{"compound": "thortveitite-type Cd2As2O7", "space_group": "C2/m", "method": "LDA", "calculated minimum direct band gap [eV]": 1.739}
{"compound": "CdMg3O6Zn2", "space_group": "Pm", "method": "HSE06@PBE", "calculated minimum direct band gap [eV]": 2.908}
{"compound": "α-cristobalite O2Si", "space_group": "P41212", "method": "LDA", "calculated minimum direct band gap [eV]": 5.365, "measured": "O2Si (P42/mnm): optical gap 8.75 eV (single crystal, 290 K, optical absorption threshold)"}
{"compound": "Suzuki phase F8Li6Mg", "system": "ε_biax = +2% in the (110) plane, all other strains zero", "method": "HSE06@PBE", "calculated minimum direct band gap [eV]": 10.42}
{"compound": "O4SiTi", "space_group": "C2", "method": "revPBE", "calculated minimum direct band gap [eV]": 3.896}
{"compound": "InAl2Sb3", "space_group": "P3m1", "system": "at 4.5 GPa", "method": "HSE06@PBE", "calculated minimum direct band gap [eV]": 1.640}
{"compound": "rutile F2Ni", "method": "PBE+U", "calculated minimum direct band gap [eV]": 4.934, "measured": "band gap 9.0 eV"}
{"compound": "Cd3HgS3Se", "space_group": "P3m1", "method": "GGA-PBEsol", "remark": "doubtful: the gap is so narrow that the bands may be crossed or inverted", "calculated minimum direct band gap [eV]": 0.108}